First-principles data

r²SCAN run on Pt5Cu3 intermetallic (space group R-3m), neutral missing platinum atom (site 1 of 3), supercell of 32 atoms finished: density of states within about 0.4 eV of the Fermi energy = 0.727 states/eV per atom
r²SCAN run on TiO2(B) (space group C2/m) finished: ΔE_f = -3.37 eV atom⁻¹; vs experiment: TiO2 (rutile, P42/mnm): formation enthalpy -944 kJ/mol (298 K)
v2-sregTM run on ordered NbWS2.5Te1.5 (space group Pm), vanadium atom occupying a niobium lattice site (4-fold site), 1 of 4 replaced finished: density of states within about 0.4 eV of the Fermi energy = 0.354 states/eV per atom, near-E_F spin polarization = -11.63 %, net spin magnetic moment per cell = 2.152 μ_B, largest atomic spin magnetic moment = 1.358 μ_B
GGA-PBEsol run on Ti3MnFe2 (space group P4/mmm), neutral Ti vacancy (next to 8 Fe), 24-atom cell finished: average outward relaxation of the first-neighbor shell around the defect = 0.013 Å, maximum host-atom displacement = 0.142 Å
PET-OMat-S (machine-learned potential) run on YNi2Al2 intermetallic (space group I4/mmm) finished: c44 = 43.33 GPa, Poisson's ratio (Voigt–Reuss–Hill average) = 0.361, polycrystalline longitudinal sound velocity = 5.307 km/s, S-wave velocity of the polycrystalline material = 2.472 km/s, Θ_D (elastic) = 326.2 K
HSE run on yttrium nickel gallium silicide Y3NiGa3Si2 (space group P-62m) finished: density of states within about 0.2 eV of the Fermi energy = 0.385 states/eV per atom
WC run on TaW2Mo (space group P4mm), (110) surface, 6.7 Å film finished: density of states within about 0.2 eV of the Fermi energy = 1.004 states/eV per atom
HSE run on PbGeI4 (space group C2/m), 2D slab, 3 monolayers finished: ionisation energy = 6.51 eV
MS-B86bl run on AuCuIn (space group I4mm), (110) surface, 9.6 Å film finished: calculated band gap = 0.00 eV
DFT-LDA run on potassium chromium oxide KCrO2 (space group P6_3/mmc), (11-20) surface plane, slab thickness = 7.6 Å (remark: not the ground state) finished: ionisation energy = 1.69 eV
MS-B86bl run on Pu (space group Fddd) finished: density of states within about 0.2 eV of the Fermi energy = 2.061 states/eV per atom, mean magnitude of the group velocity on the Fermi surface = 2.529 10⁵ m/s
GGA-PBEsol run on Zr2GaC (space group R3m), (11-20) surface, 4.9 Å film finished: surface energy = 2.13 J m-2
HSE12+SOC run on ordered GeS0.4Se0.4Te0.2 (space group R3m), (11-20) surface plane, slab thickness = 5.9 Å finished: ionisation energy = 5.41 eV
r2SCAN+D3(BJ)-ATM+SOC run on ordered In0.6Ga0.4P0.2Sb0.8 (space group R3m) (remark: doubtful: it includes the strain energy of another functional's geometry) finished: ΔE_f = -0.16 eV atom⁻¹
GGA-PBEsol run on Zr8In2C3N3 (space group P-3m1), neutral zirconium antisite on the indium site, supercell of 48 atoms finished: density of states within about 0.4 eV of the Fermi energy = 0.349 states/eV per atom
HSE run on silver hafnium chloride Ag2HfCl6, zinc atom occupying a silver lattice site in a sheet, 1 of 8 replaced finished: electron affinity (EA) = 3.85 eV
HSE run on ordered Sc0.5Al0.5N (space group P2/m), neutral hydrogen interstitial defect, supercell of 24 atoms finished: calculated largest eigenvalue gap in the neighborhood of the Fermi level = 1.804 eV, calculated ε(lowest unoccupied) − ε(highest occupied) = 0.000 eV
r2SCAN+SOC run on tin telluride SnTe (space group P-3m1), neutral fluorine interstitial defect, 36-atom cell, Te-rich growth conditions (remark: doubtful: it includes the strain energy of another functional's geometry) finished: ΔE_f = -3.05 eV
PBEsol+DMFT run on ScMnRh2 (space group P4/mmm), Zr substituting for Sc, 1 in 8 finished: largest persistent d-electron local moment in the paramagnet = 3.961 μ_B, maximum instantaneous local moment of a d shell = 4.064 μ_B
SOGGA run on CaCo4P2 (space group P42/mnm), neutral Co vacancy, 28-atom cell, from the pure elements (remark: doubtful: it includes the strain energy of another functional's geometry) finished: ΔE_f = 2.13 eV
r²SCAN run on Y2PdSe (space group R-3m), (11-20) surface, 7.9 Å film finished: surface energy = 1.01 J m-2
HSE run on SrCaNiZn intermetallic (space group R3m), (11-20) surface plane, slab thickness = 4.2 Å finished: calculated band gap = 0.00 eV
HISS run on Sc3PtAu2In3 intermetallic (space group P31m) finished: density of states within about 0.4 eV of the Fermi energy = 0.276 states/eV per atom
r²SCAN run on Fe2Ni5 intermetallic (space group C2/c), (110) surface plane, slab thickness = 8.0 Å finished: surface energy = 2.44 J m-2
r²SCAN run on ZrTa2N4 (space group Cmcm), neutral N vacancy (next to 2 Ta and 2 Zr), 42-atom cell, from the pure elements finished: ΔE_f = 3.12 eV
GGA-PBEsol run on tin selenide SnSe (space group I4/mmm), bismuth atom occupying a selenium lattice site, 1 of 18 replaced finished: energy of substitution = 1.27 eV
DFT-LDA run on Y6As2SbBi3 (space group P-1), neutral missing yttrium atom (next to 3 As and 3 Bi), supercell of 36 atoms finished: density of states within about 0.4 eV of the Fermi energy = 0.300 states/eV per atom
SCAN run on sodium mercury selenide Na2HgSe2 (space group I4/mmm) (remark: doubtful: it includes the strain energy of another functional's geometry) finished: ΔE_f = -0.85 eV atom⁻¹
DFT-LDA run on beta-As2Te3 (space group R-3m) finished: volume per atom = 26.5 Å3/atom; vs experiment: As2Te3 (C2/m): volume 28.25 Å³/atom (diffraction)
GGA-PBEsol run on Ti2VFe intermetallic (space group P4/mmm) finished: ΔE_f = -0.18 eV atom⁻¹
r2SCAN+D3(BJ)-ATM run on SiC (space group P3m1), nitrogen atom occupying a carbon lattice site (site 5 of 5), 1 of 20 replaced (remark: doubtful: it includes the strain energy of another functional's geometry) finished: energy of substitution = 0.12 eV
DFT-LDA run on AgZnAsO4 (space group I-4), (100) surface plane, slab thickness = 5.0 Å finished: ionisation energy = 6.84 eV